{"formula": "intermetallic CoPdNi4", "sg": "P2/m, #10", "xc": "DFT-PBEsol", "remark": "doubtful: it relaxed to a cell whose proportions differ from the given one's by over 8%", "theoretical band gap [eV]": 0.00}
{"formula": "Ba4As2ClBr", "sg": "P2/m", "case": "on the lattice of Sr4As2ClBr", "xc": "HSE12s", "theoretical band gap [eV]": 1.25}
{"formula": "Ti3SnO8", "sg": "P-43m", "case": "on the lattice of Zr3SnO8", "xc": "DFT-HSE06", "theoretical band gap [eV]": 3.39}
{"formula": "Al3NPAs", "sg": "P3m1, #156", "case": "+1% biaxial strain in the (11-20) plane, other dimensions held", "xc": "HSE12", "theoretical band gap [eV]": 0.38}
{"formula": "solid hydrogen peroxide (HO)", "sg": "P41212", "case": "at 8 GPa", "xc": "MGGAC", "theoretical band gap [eV]": 6.13}
{"formula": "cesium potassium rubidium telluride Cs2KRbTe2", "sg": "P-4m2, #115", "xc": "DFT-HSE06", "theoretical band gap [eV]": 2.57}
{"formula": "Tl2HSeBr", "sg": "P2_1/m, #11", "case": "+2.4% biaxial strain in the (001) plane, other dimensions held", "xc": "r²SCAN+rVV10", "theoretical band gap [eV]": 1.89}
{"formula": "Sn3SSe5", "sg": "P3m1, #156", "xc": "r²SCAN+rVV10", "theoretical band gap [eV]": 0.92, "observed": "Sn3SSe5 (alloy, P-3m1): optical gap 1.41 eV (300 K, piezoreflectance)"}
{"formula": "In3Al2P2Sb3", "sg": "R3m, #160", "case": "+1.5% biaxial strain in the (0001) plane", "xc": "PBEsol0", "theoretical band gap [eV]": 0.98}
{"formula": "Ni2P", "sg": "I4/mcm", "case": "at 8 GPa", "xc": "r²SCAN-L", "remark": "doubtful: it relaxed to a cell whose proportions differ from the given one's by over 8%", "theoretical band gap [eV]": 0.00, "observed": "Ni2P (P-62m) at ambient pressure: band gap 0 eV (metallic, no gap)"}
{"formula": "Hg2AsI2", "sg": "P-1", "case": "at 2 GPa", "xc": "TASK", "theoretical band gap [eV]": 1.79}
{"formula": "intermetallic Ir2CuAl4", "sg": "R-3m, #166", "case": "+2.25% shear strain between [1-100] and [11-20]", "xc": "DFT-r2SCAN", "theoretical band gap [eV]": 0.00}
{"formula": "ZrTiCo2Cu2In2", "sg": "P-4m2, #115", "case": "+0.8% biaxial strain in the (110) plane", "xc": "DFT-PBEsol", "theoretical band gap [eV]": 0.00}
{"formula": "rhombohedral BaBiO3", "case": "+0.8% uniaxial strain along [0001]", "xc": "DFT-HSE06", "theoretical band gap [eV]": 0.99}
{"formula": "delafossite PtCoO2", "xc": "r²SCAN+rVV10", "theoretical band gap [eV]": 0.00, "observed": "band gap 0 eV (delafossite 3R, metallic, no gap)"}
{"formula": "lithium zinc gallium selenide LiZn2GaSe4", "sg": "I-42m, #121", "xc": "optB88-vdW", "theoretical band gap [eV]": 1.56}
{"formula": "TaNbSi3C5", "sg": "P3m1, #156", "case": "at 1.5 GPa", "xc": "DFT (LDA)", "theoretical band gap [eV]": 0.00}
{"formula": "potassium barium strontium iodide K2BaSrI6", "sg": "R3, #146", "case": "-1.5% biaxial strain in the (0001) plane", "xc": "DFT-HSE06", "theoretical band gap [eV]": 5.17}
{"formula": "tetragonal PbTiO3", "case": "+2% uniaxial strain along [100]", "xc": "evGW0@r²SCAN", "theoretical band gap [eV]": 3.93}
{"formula": "ScPtIn", "sg": "P-62m", "xc": "DFT (LDA)", "theoretical band gap [eV]": 0.00}
{"formula": "KAsTe2", "sg": "R3m, #160", "xc": "evGW@r²SCAN", "theoretical band gap [eV]": 1.45}
{"formula": "cesium sodium rhodium chloride CsNa2RhCl6", "sg": "R-3, #148", "case": "on the lattice of CsAg2RhCl6", "xc": "DFT-r2SCAN", "theoretical band gap [eV]": 2.34}
{"formula": "CuAgAl2Te4", "sg": "I-4", "xc": "DFT-r2SCAN", "theoretical band gap [eV]": 1.57}
{"formula": "CdSiO3", "sg": "R-3, #148", "xc": "DD-r²SCANH", "theoretical band gap [eV]": 5.16, "observed": "CdSiO3 (P21/c): band gap 5.1 eV (powder, 10 K, synchrotron UV-VUV luminescence excitation edge)"}
{"formula": "Al3As2Sb", "sg": "Imm2, #44", "xc": "N12", "theoretical band gap [eV]": 1.07}
{"formula": "Ge2Si", "sg": "P3m1, #156", "case": "-1.5% biaxial strain in the (0001) plane", "xc": "DFT-HSE06", "theoretical band gap [eV]": 0.97}
{"formula": "K2CaIBr3", "sg": "Cm, #8", "xc": "MS0", "theoretical band gap [eV]": 4.44}
{"formula": "Sb3PS2Se4", "sg": "Cm, #8", "xc": "HSE06+D3(BJ)", "theoretical band gap [eV]": 0.91}
{"formula": "Ga3AlSeTe5", "sg": "Cm", "xc": "DFT-HSE06", "theoretical band gap [eV]": 1.24}
{"formula": "barium copper arsenide BaCuAs2", "sg": "Cmcm, #63", "case": "-0.5% biaxial strain in the (001) plane", "xc": "DFT-HSE06", "theoretical band gap [eV]": 0.00}
{"formula": "Sn3NO4F3", "sg": "R3, #146", "case": "at 2.5 GPa", "xc": "DFT-HSE06", "remark": "doubtful: two programs disagree under PBEsol", "theoretical band gap [eV]": 2.60}
{"formula": "lanthanum scandium indium nitride LaSc3InN5", "sg": "Imm2, #44", "case": "on the lattice of YSc3InN5", "xc": "DFT-r2SCAN", "theoretical band gap [eV]": 0.49}